Calculated properties

PET-OMat-S (machine-learned potential) predicts that L12 MnZn3 [Pm-3m] (remark: not the ground state) has a volume of 12.9 Å³/atom. Experiment gives MnZn3 (Pm-3m) a volume of 14.38 Å³/atom (diffraction).